formula & symmetry & case & method & remark & result & expt. \\
\hline
HfZrTiN3 & P3m1 & neutral Ti vacancy, 24-atom cell & r2SCAN & - & density of states N(E) averaged over approximately E_F ± 0.4 eV 0.285 states/eV per atom & - \\
Ba4Se3S5 & P1 & - & WC & - & volume 30.0 Å³/atom & - \\
ordered Si0.125Ge0.875 & R3 & - & PBE & - & volume 21.5 Å³/atom & - \\
tetragonal CsO2 & I4/mmm & (1 0 0) facet, 6.7-Å-thick slab & PBE+D3 & - & calculated band-gap energy 0.00 eV & - \\
ordered Sn0.75Ge0.25O2 & Cmmm & neutral vacant Sn site (Vac_{Sn}) (site 1 of 2), 24 atoms/cell & PBEsol & doubtful & total spin magnetic moment of the cell 3.969 μB & - \\
delta′-NbN & P63/mmc & (10-10) surface, 5.2 Å film & PBE & - & γ_surf 2.14 J m⁻² & - \\
MgCr2O4 & I41/amd & - & PBE & - & largest on-site spin moment 2.744 μB & ordered moment 1.63 μB (for Cr, neutron powder diffraction) \\
ordered Sc0.5In0.5N & C2/m & - & SevenNet-l3i5 (machine-learned potential) & - & lowest optical phonon frequency at Γ (imaginary shown as negative) 119.4 cm⁻¹ & - \\
Cu2Al3 & C2/m & (0 1 0) facet, 17.5-Å-thick slab & r2SCAN & - & calculated band-gap energy 0.00 eV & - \\
MgTe3 & P-421m & (1 0 0) facet, 11.7-Å-thick slab & HSE06 & doubtful: the cells may differ in a second way, such as a distortion that only some of them made, so their differences needn't come from the stated change & calculated E_g^dir 1.535 eV & - \\
δ-WN & P-6m2 & (11-20) facet, 5.7-Å-thick slab & PBE & - & γ_surf 1.66 J m⁻² & - \\
ordered Ga0.5Al0.5P0.5Sb0.5 & P3m1 & (11-20) facet, 12.3-Å-thick slab & SCAN & doubtful: it includes the strain energy of another functional's geometry & γ_surf 0.49 J m⁻² & - \\
ZrN & P63/mmc & (10-10) facet, 5.5-Å-thick slab & PBEsol & - & work function 3.48 eV & ZrN (Fm-3m): work function 3.9 eV \\
TiCoNi2Si2 & Pmc21 & (0 1 0) facet, 13.7-Å-thick slab & LDA & - & density of states N(E) averaged over approximately E_F ± 0.2 eV 0.833 states/eV per atom & - \\
ordered Hf0.5Ti0.5Se2 & P-3m1 & neutral vacant Hf site (Vac_{Hf}), 24 atoms/cell & PBEsol & - & density of states N(E) averaged over approximately E_F ± 0.4 eV 0.512 states/eV per atom & - \\
ordered Hf0.2Ti0.8N & R-3m & N-site C (C_{N}) (site 3 of 3), doped with 6.67% carbon & AM05 & - & density of states N(E) averaged over approximately E_F ± 0.4 eV 0.393 states/eV per atom & - \\
AuAgAl & R3m & (11-20) facet, 5.9-Å-thick slab & r²SCAN+rVV10 & - & calculated band-gap energy 0.00 eV & - \\
PdNiSi2 & Pmc21 & (010) surface, 11.7 Å film & PBE & - & density of states N(E) averaged over approximately E_F ± 0.2 eV 0.477 states/eV per atom & - \\
HfSi2 & C2/c & Si-site As (As_{Si}) (next to 4 Hf and 4 Si), 1 in every 20 substituted & r2SCAN & - & density of states N(E) averaged over approximately E_F ± 0.4 eV 0.270 states/eV per atom & - \\
YSc3Al2N6 & P3m1 & neutral vacant Y site (Vac_{Y}), 48 atoms/cell & PBE & doubtful: the moment doesn't fit the electron count, so bands are partly filled on this k-mesh & total spin magnetic moment of the cell 1.125 μB; largest on-site spin moment 0.173 μB & - \\
Co3NiSi8 & Pmmm & - & RPBE & - & density of states N(E) averaged over approximately E_F ± 0.4 eV 0.261 states/eV per atom & - \\
TiSn3S7Se & Cm & Sn-site Bi (Bi_{Sn}) (next to 6 S), 1 in every 6 substituted & r2SCAN & - & substitution energy E_sub 1.18 eV & - \\
ordered GaSe0.5S0.5 & P-6m2 & Ga-site Si (Si_{Ga}) (next to 1 Ga and 3 S), 1 in every 16 substituted & PBE+D3(BJ) & - & lattice parameter a 3.701 Å; length of lattice vector c 15.58 Å; ⟨d⟩ from the doped site to its 4 NNs 2.274 Å; change in average atomic volume -0.355 % & - \\
ordered Cd0.5Zn0.5Te & Pmn21 & (1 0 0) facet, 4.5-Å-thick slab & r2SCAN & - & electron affinity (EA) 2.99 eV & - \\
SiHfO4 & P4/nbm & (1 0 0) facet, 10.1-Å-thick slab & PBEsol & - & mean nearest-neighbour (NN) spacing 1.745 Å; separation of the film's two opposite outermost atomic planes 9.326 Å; minimum nearest-neighbour distance 1.664 Å & - \\
VSnS2Se2 & - & ultrathin sheet & PW91 & - & density of states N(E) averaged over approximately E_F ± 0.4 eV 0.562 states/eV per atom; electron spin polarization in an energy window around E_F 53.07 %; largest on-site spin moment 0.953 μB & - \\
Zr2PtNi & P21/m & - & PBE & - & calculated band-gap energy 0.00 eV & - \\
ordered Hf0.5Zr0.5O2 & Pc & neutral vacant Zr site (Vac_{Zr}), supercell size: 24 atoms, reference: pure elements & PBEsol & doubtful: it includes the strain energy of another functional's geometry & formation energy 15.99 eV & - \\
ordered Hf0.5Ti0.5Si & P21/m & (0 1 0) facet, 7.4-Å-thick slab & r2SCAN & - & density of states N(E) averaged over approximately E_F ± 0.2 eV 0.523 states/eV per atom & - \\
Ag2GaAlO4 & P-3m1 & Sc substituting for Al, 1 in 4 & PBE & - & lattice parameter a 3.020 Å; length of lattice vector c 12.44 Å; ⟨d⟩ from the doped site to its 6 NNs 2.097 Å; change in average atomic volume 2.926 % & - \\
ordered Hf0.5Zr0.5N & P3m1 & - & WC & - & density of states N(E) averaged over approximately E_F ± 0.4 eV 0.325 states/eV per atom & - \\
NbGeSb & P4/nmm & (1 0 0) facet, 9.2-Å-thick slab & PBE & - & density of states N(E) averaged over approximately E_F ± 0.2 eV 0.657 states/eV per atom & - \\